DFT results

3R-tungsten disulfide was studied in DFT-LDA, where its volume equals 17.1 Å³ per atom. Measurements on it find a volume of 17.74 Å³/atom (diffraction). Within DFT-LDA, cesium telluride (No. 194) is found to have a volume of 42.9 Å³ per atom. bismuth telluride (No. 166) (-2.25% biaxial strain in the (0001) plane) was studied in DFT-LDA, where its volume equals 32.5 Å³ per atom. Experiment gives unstrained Bi2Te3 (R-3m) a volume of 33.95 Å³/atom (diffraction). Y2PF3 (Cmmm) (at 6 GPa) was studied in rVV10, where its volume equals 22.2 Å³ per atom.